First-principles data

Bi2Si3O9 [P63/m], Cr substituting for Bi, 1 in 4 by r2SCAN meta-GGA => total magnetic moment per cell 3 μ_B, maximum local spin moment 2.477 μ_B
TiIr₅ intermetallic [Cmmm, no. 65] by PET-OMAD-S (machine-learned potential) => lowest Γ-point phonon frequency excluding acoustic modes (imaginary reported as negative) 107.5 cm⁻¹
Ba₄NiO₆ (barium nickel oxide) [R3̄c, no. 167], neutral vacancy on the Ni sublattice, 44-atom supercell, referenced to the pure elements by r2SCAN+rVV10 (remark: doubtful: it includes the strain energy of another functional's geometry) => defect formation enthalpy ΔH_f 5.66 eV
TiWNi₂Si₂ (titanium tungsten nickel silicide) [P2₁/m, no. 11], (010) slab, 9.0 Å thick by HSE06 hybrid DFT => electron work function 4.69 eV
TiPt intermetallic [Pnma, no. 62], (001) slab, 8.2 Å thick by DFT (PBEsol) => electronic DOS in a window of about ±0.2 eV centered on the Fermi energy 0.931 states/eV per atom
Nb₂Sn₂Te₃S₃Se₂ [Cm, no. 8] by rev-vdW-DF2 => electronic DOS in a window of about ±0.4 eV centered on the Fermi energy 0.433 states/eV per atom, energy relative to the composition-weighted average of NbSnS₃Se and NbSnTe₃Se in their Pm forms 6.618 meV atom⁻¹
Cd3Zn2S2Se3 [Cm], As substituting for Se (next to 1 Cd and 3 Zn), 1 in 9 by r2SCAN meta-GGA (remark: doubtful: the moment doesn't fit the electron count, so bands are partly filled on this k-mesh) => total magnetic moment per cell 0.556 μ_B, maximum local spin moment 0.117 μ_B
MgTa₂O₆ (magnesium tantalum oxide) [P4₂/mnm, no. 136], Ge substitutional on O (site 1 of 2), 1-in-24 replacement by HSE06 hybrid DFT => theoretical maximum bandgap in the neighbourhood of the Fermi energy 2.460 eV, theoretical energy gap between occupied and unoccupied states 1.324 eV [expt.: MgTa2O6 (P42/mnm): optical gap = 4.28 eV (at an unstated temperature, from the absorption edge in transmission, on a single crystal)]
Sc₄RuInGa₂ intermetallic [R3̄m, no. 166] by HSEsol => electronic DOS in a window of about ±0.4 eV centered on the Fermi energy 0.295 states/eV per atom
WMo₃Se₈ (tungsten molybdenum selenide) [P6̄m2, no. 187], P substitutional on Se (site 3 of 4), P doping level: 3.12% by optB88-vdW => theoretical maximum bandgap in the neighbourhood of the Fermi energy 0.362 eV, theoretical energy gap between occupied and unoccupied states 0.000 eV
AlAsO4 [P21], (100) surface, 8.9 Å film by r2SCAN+D4 (remark: doubtful: a missing or small moment may come from starting with too little spin, or none) => electron work function 7.46 eV
InP (indium phosphide), Li substitutional on In, 1-in-16 replacement by PBEsol+D3(BJ) => theoretical maximum bandgap in the neighbourhood of the Fermi energy 0.680 eV, theoretical energy gap between occupied and unoccupied states 0.000 eV [expt.: undoped InP (cubic (-43m), F-43m): band gap = 1.35 eV]
HfPtPd₂ intermetallic [P4/mmm, no. 123], Cu substitutional on Pd, Cu doping level: 6.25% by DFT (PBEsol) => electronic DOS in a window of about ±0.4 eV centered on the Fermi energy 0.547 states/eV per atom
LaScP (lanthanum scandium phosphide) [I4/mmm, no. 139] by r2SCAN+SOC => electronic DOS in a window of about ±0.4 eV centered on the Fermi energy 1.112 states/eV per atom
Rb₅H₃Cl₂ [C2/m, no. 12], (100) slab, 12.5 Å thick by HSE03 => conduction band minimum below the vacuum level 1.13 eV
LiPoO₂Br [P2₁/m, no. 11], (001) slab, 14.4 Å thick by HSE06 hybrid DFT => theoretical minimum direct band gap 2.966 eV
Hf₃In₄ intermetallic [P4/mbm, no. 127] by vdW-DF3-opt1 (remark: doubtful: it includes the strain energy of another functional's geometry) => formation energy -0.07 eV per atom
Hf6MnAs2 [P-62m], Si substituting for As, 1 in 6 by r2SCAN meta-GGA => substitutional energy 0.66 eV
LiZnPO₄ [I4̄, no. 82], (100) slab, 7.1 Å thick by r2SCAN meta-GGA (remark: doubtful: the cell isn't fully relaxed) => theoretical minimum direct band gap 4.697 eV
MnFe₆CoB₄ (manganese iron cobalt boride) [Cmm2, no. 35] by r2SCAN meta-GGA => electronic DOS in a window of about ±0.4 eV centered on the Fermi energy 0.469 states/eV per atom, spin polarization near the Fermi level -34.78 %, maximum local spin moment 2.828 μ_B
Ta₄NbWP₆ (tantalum niobium tungsten phosphide) [Imm2, no. 44], neutral vacancy on the P sublattice (next to 2 Nb, 3 Ta and 1 W), periodic cell with 36 atoms by r2SCAN meta-GGA => electronic DOS in a window of about ±0.4 eV centered on the Fermi energy 0.318 states/eV per atom
Mo₃SnS₆Se₂ [P3m1, no. 156], Ge substitutional on Sn, 1-in-4 replacement by vdW-DF2 (remark: doubtful: it includes the strain energy of another functional's geometry) => substitutional energy -0.76 eV
In₆Ga₂TeSe₇ [Cm, no. 8], 2D sheet, number of layers: 2 by HSE06+D3 => average nearest-neighbor distance ⟨d_NN⟩ 2.583 Å, out-of-plane distance between the outermost atoms 13.98 Å, avg. interlayer spacing 8.603 Å
Zr₂Nb₃TaGe₄ (zirconium niobium tantalum germanide) [Pm, no. 6] by r2SCAN meta-GGA => formation energy -0.63 eV per atom
Fe2Rh8Zn2Sn3Pb [I4/mmm] by r2SCAN meta-GGA => electronic DOS in a window of about ±0.4 eV centered on the Fermi energy 0.491 states/eV per atom, spin polarization near the Fermi level -44.21 %, maximum phonon frequency at Γ (simulation cell) 221.2 cm⁻¹, maximum local spin moment 3.418 μ_B, energy relative to the composition-weighted average of FeRh₄ZnPb₂ and FeRh₄ZnSn₂ in their P4/mmm forms 3.523 meV atom⁻¹
CrB₄ (chromium boride) [Pnnm, no. 58] by PBEsol+DMFT => maximum long-time d-shell magnetic moment in the paramagnetic phase 0.000 μ_B, maximum instantaneous local moment of a d shell 1.769 μ_B, quasiparticle mass renormalization 1.113
HfNi₆Sb (hafnium nickel antimonide) [P4/mmm, no. 123] by SevenNet-l3i5 (machine-learned potential) => atomic volume 12.9 Å³/atom
HfTi₂Fe₃Ir₃Ga₃ [Imm2, no. 44] by DFT-LDA => electronic DOS in a window of about ±0.4 eV centered on the Fermi energy 0.369 states/eV per atom
Y₄SiSe₃ [I4/mmm, no. 139], (100) slab, 11.4 Å thick by SG4 (remark: doubtful) => electron work function 2.83 eV
BaNCOI [Pnma, no. 62], As substitutional on C, 1-in-8 replacement by vdW-DF2 => total magnetic moment per cell 1.003 μ_B, maximum local spin moment 0.304 μ_B
Hf₆PtBi intermetallic [Pm3̄, no. 200] by r2SCAN+rVV10 => electronic DOS in a window of about ±0.4 eV centered on the Fermi energy 0.769 states/eV per atom
TaNbPd intermetallic [P4/nmm, no. 129], (100) slab, 6.5 Å thick by SCAN+rVV10 (remark: doubtful: it includes the strain energy of another functional's geometry) => surface formation energy 2.99 J/m2